Simulation summary

Formula & Symmetry & System & Method & Result & observed \\
\hline
triclinic C₃H₂₀Cl₂N₂O₅Pt & P-1, #2 & at 1.5 gigapascals & DD-r²SCANH & calculated smallest direct gap 5.608 eV & - \\
B2 cesium bromide & - & -0.8% (110) biaxial strain & PET-OMAD-S (machine-learned potential) & volume 38 Å³ per atom & - \\
ZrPt4Au4 & I4/mmm & - & TASK & density of states within about 0.2 eV of the Fermi level 0.220 states/eV per atom & - \\
monoclinic Ti₂W₂CoPt₃Si₈ & C2/m, #12 & at 4 gigapascals & GAM & density of states within about 0.4 eV of the Fermi level 0.453 states/eV per atom & - \\
NbCu2CoAl2 & Pmma & +1% uniaxial strain along [010] & TM & density of states within about 0.4 eV of the Fermi level 0.577 states/eV per atom & - \\
triclinic ordered OsSbTe₀.₅S₀.₅ & P-1, #2 & - & PBEsol & hole mass (harmonic mean over directions) 0.674 m_e & - \\
fluorite-type PtSn₂ & - & +1.5% (111) biaxial strain & GW (G0W0 from PBE) & density of states within about 0.2 eV of the Fermi level 0.357 states/eV per atom; mean Fermi velocity 8.286 10⁵ m/s & - \\
tetragonal Ba₂BiH & P4/nmm, #129 & - & PET-OMat-S (machine-learned potential) & shear modulus (Hill average) 18.25 GPa; Young's modulus (Hill average) 44.81 GPa; elastic constant C11 53.79 GPa; elastic constant C12 14.77 GPa; elastic constant C13 11.35 GPa; elastic constant C33 64.71 GPa & - \\
tetragonal SnCd₃Se₄ & I4/mmm, #139 & -1% (001) biaxial strain & SOGGA11 & volume 23 Å³ per atom & - \\
cubic Ba₂CoMoO₆ & Fm-3m, #225 & - & LDA+U & largest spin moment on one atom 2.702 μB & ordered moment = 2 μB (for Co, 4 K, neutron diffraction) \\
orthorhombic Cu₇PtIn & Imm2, #44 & - & MACE-MPA-0 (machine-learned potential) & formation energy -0.1 eV per atom & - \\
MnNbRh2 & P4/mmm & - & PBEsol & density of states within about 0.4 eV of the Fermi level 0.906 states/eV per atom; spin polarisation near the Fermi level 27.00 %; shear modulus (Hill average) 81.44 GPa; Young's modulus (Hill average) 217.4 GPa; elastic constant C11 315.1 GPa; elastic constant C12 132.8 GPa & - \\
InNbO4 & P2/c & +1.5% uniaxial strain along [010] & PBEsol & median energy of the optical transitions 6.543 eV; energy relative to the unstrained cell 1.149 meV/atom; uniaxial stress, positive in tension 2.210 GPa & - \\
SiSe2 & C2/c & - & PBEsol & formation energy -0.2 eV per atom & SiSe2 (Ibam): formation enthalpy = -180 kJ/mol (298 K, thermochemical tables) \\
cubic MnCo₇ & Fm-3m, #225 & at 6 gigapascals & PBEsol & density of states within about 0.2 eV of the Fermi level 1.448 states/eV per atom; spin polarisation near the Fermi level -13.45 %; largest spin moment on one atom 1.701 μB & - \\
Cd5HgO6 & C2/m & +0.8% biaxial strain in the (001) plane & optB88-vdW & calculated band gap 0.0 eV & - \\